Simulation summary

PET-OMAD-S (machine-learned potential) run on MgCu2SiS4 (I-42m) finished: atomic volume = 18 A^3/atom; vs expt.: MgCu2SiS4 (Pmn21): volume 18.83 Å³/atom (293 K, diffraction)
PBEsol run on B2NAs (P-4m2), -1.6% uniaxial deformation along [001] finished: atomic volume = 9 A^3/atom
r²SCAN run on WCu4 (I4/m) finished: atomic volume = 12 A^3/atom
PET-OMat-S (machine-learned potential) run on BaSb2Al2O7 (R32), -1.2% uniaxial strain along [11-20] finished: atomic volume = 18 A^3/atom
r2SCAN+D3(BJ) run on TlOCl (Pmmn) finished: atomic volume = 21 A^3/atom
vdW-DF-cx run on In2Te (Cmcm), -1% biaxial strain in the (100) plane finished: atomic volume = 30 A^3/atom
r²SCAN run on Pb2GeSSe2 (I4mm) finished: atomic volume = 28 A^3/atom
PBEsol run on ordered Ga0.875Al0.125P (R3m) finished: atomic volume = 20 A^3/atom
r²SCAN run on Sc2C (P63/mmc) finished: atomic volume = 18 A^3/atom
r²SCAN run on SrPbP (P4/nmm), P = 4.5 GPa finished: atomic volume = 28 A^3/atom
PBEsol run on CdSiPBi (I212121), -1.2% uniaxial strain along [010] finished: atomic volume = 26 A^3/atom
mBEEF run on LaMnSi3 (Fmm2) finished: atomic volume = 17 A^3/atom